First-principles data

- Nb7Co6 [R-3m], +0.75% biaxial strain in the (0001) plane: GGA-PBE cell length a 5.010 Å, unit cell dimension c 25.92 Å, crystal density 8.876 g/cc, mean nearest-neighbour distance 2.547 Å, smallest first-neighbour distance of cobalt 2.441 Å, longest Co–X distance (X = first-shell neighbor) 3.024 Å
- Ag2FeAs2O7 [Imma]: PBE+U atomic volume 16.3 A^3/atom
- WNbC2 [Pmm2], on the lattice of WVC2: GGA-PBEsol mean density of states in a window of roughly ±0.2 eV centred on E_F 0.527 states/eV per atom, average Fermi velocity 4.211 10⁵ m/s
- Ru3Cu2NiAl6 [Cmmm]: LDA (VWN) mean density of states in a window of roughly ±0.4 eV centred on E_F 0.301 states/eV per atom
- NiCoN2Cl2 [Amm2], on the lattice of NiZnN2Cl2: rev-vdW-DF2 magnetization M 0.08 Bohr magnetons per atom
- AgIn [P-6m2], +0.75% uniaxial strain along [11-20]: PET-MAD-S 1.6 (machine-learned potential) strain-induced change in total energy 0.107 meV atom⁻¹, uniaxial stress (tension positive) 0.208 GPa
- MgZn3Se4 [Pm-3m]: SevenNet-l3i5 (machine-learned potential) G_VRH 31.75 GPa, Hill-averaged Young's modulus 82.50 GPa, C11 105.0 GPa, C12 50.20 GPa, C44 35.05 GPa, Poisson's ratio (Voigt–Reuss–Hill average) 0.299
- TaNb3As2Bi2 [Pmm2], +3% uniaxial strain along [001]: WC strain-induced change in total energy 6.757 meV atom⁻¹, uniaxial stress (tension positive) 3.384 GPa
- Li2PdP2O7 [Imma]: GGA-PBE cell length a 6.510 Å, cell parameter along the b axis 13.18 Å, unit cell dimension c 7.331 Å, crystal density 3.106 g/cc, mean nearest-neighbour distance 1.658 Å [experiment: a = 7.495, b = 12.586, c = 5.812 Å (diffraction, on the paper's own axes)]
- TiTa8AlC6 [P-6m2], -2% uniaxial strain along [11-20]: PET-OMat-S (machine-learned potential) atomic volume 12.9 A^3/atom
- KScHf2O6 [P4/mmm]: r²SCAN calculated VBM–CBM gap 2.06 eV
- HfTa2TiSi4 [Pmm2]: rev-vdW-DF2 mean density of states in a window of roughly ±0.2 eV centred on E_F 0.463 states/eV per atom